Computed values

| compound | symmetry | system | theory | result | experimental value |
|---|---|---|---|---|---|
| γ-TiCu | P4/nmm | +2.4% biaxial strain in the (100) plane | HSE06 hybrid DFT | volume 14.6 Å³/atom | unstrained TiCu (P4/nmm): volume 14.22 Å³/atom (diffraction) |
| BeZnSTe | R3m | +1.6% uniaxial strain along [0001], other dimensions held | GLLB-SC | calculated band gap 1.72 eV | - |